Calculated properties

Within HSE06, Mg16Cr7N24Te (space group Pm, #6) is found to have a calculated band-gap energy of 1.0 eV.
Li12Pa3MoSe16 (space group P1) was studied in HSE06, where its calculated band-gap energy equals 1.3 eV.
Ir3Ge (space group I4/mcm, #140) was studied in r2SCAN, where its calculated band-gap energy equals 0.0 eV.
Within r2SCAN0, KSr23Zr4O32 (space group Cmmm) is found to have a calculated band-gap energy of 0.0 eV.
Within r2SCAN, antiperovskite Mn3InN (space group Pm-3m, #221) is found to have a calculated band-gap energy of 0.0 eV.
Within DD-RSH-CAM with spin-orbit coupling, sulvanite-type copper tantalum selenide is found to have a calculated band-gap energy of 2.9 eV. As measured, it has a band gap of 2.43 eV (powder, optical absorption).
yttrium carbodiimide (Y2(CN2)3) (space group C2/m, #12) was studied in HSE06, where its calculated band-gap energy equals 3.6 eV.
Within GW (G0W0@r2SCAN), Ba2SiSe4 (space group P2_1/m, #11) (start: r²SCAN) is found to have a calculated band-gap energy of 4.0 eV.
ScIn3S6 (space group R-3, #148) was studied in DD-r2SCANH with spin-orbit coupling, where its calculated band-gap energy equals 2.5 eV.
Within HSE06, beta-NaFeO2-type zinc germanium nitride is found to have a calculated band-gap energy of 3.3 eV. Experimentally, ZnGeN2 (Pna21) has a band gap of 3.2 eV.
Within r2SCANh, Mg24ScAl15N32 (space group P1, #1) is found to have a calculated band-gap energy of 4.1 eV.
SrCa2O3 (space group P-3m1, #164) was studied in HSE06, where its calculated band-gap energy equals 5.0 eV.
Within HSE06, VBO4 (space group I-4, #82) is found to have a calculated band-gap energy of 4.5 eV.
Ba2Ag2Se3 (space group C2/m, #12) was studied in an optimally tuned hybrid with spin-orbit coupling, where its calculated band-gap energy equals 2.5 eV.
alpha-cadmium sulphate (space group Pmn2_1, #31) was studied in HSE06, where its calculated band-gap energy equals 5.3 eV.
Zr3SnO8 (space group Cmmm, #65) was studied in HSE06, where its calculated band-gap energy equals 4.4 eV.
neodymium arsenate (NdAsO4) (space group P2_1/c, #14) was studied in DD-r2SCANH (remark: 4f levels left out), where its calculated band-gap energy equals 7.7 eV.
Within HSE06, La8Sc7CrO24 (space group P-1, #2) is found to have a calculated band-gap energy of 5.0 eV.
Sr4Zr3O10 (space group Pbca, #61) was studied in r2SCAN, where its calculated band-gap energy equals 4.3 eV.
Within HSE06, calcium cyanamide (CaCN2) (space group R-3m, #166) is found to have a calculated band-gap energy of 4.9 eV.
Within HSE06, LiGe2N3 (space group Imm2) is found to have a calculated band-gap energy of 3.2 eV. Experiment gives LiGe2N3 (Cmc21) a band gap of 4.16 eV.
Zn2GeS4 (space group I-4, #82) was studied in HSE06, where its calculated band-gap energy equals 3.1 eV.
TiSnF6 (space group Fm-3m, #225) was studied in PBE0, where its calculated band-gap energy equals 4.9 eV.
ZnAlAsTe (space group R3m) was studied in HSE06, where its calculated band-gap energy equals 1.9 eV.